compound; symmetry; functional; remark; result; observed
schiavinatoite (BNbO₄); -; r²SCAN; -; "crystal density 5.229 g cm⁻³; ⟨dNN⟩ 1.564 Å; cell length a 6.238 Å; lattice constant c 5.474 Å; mean distance d_avg of the 8 nearest atoms from the Nb site 2.074 Å"; density = 5.27 g/cm³ (zircon type, X-ray density), a = 6.214, c = 5.476 Å (diffraction)
SrPbSO₆; P312, #149; PBEsol; without LO-TO splitting; maximum zone-center phonon frequency (no LO-TO splitting) 700 cm⁻¹; -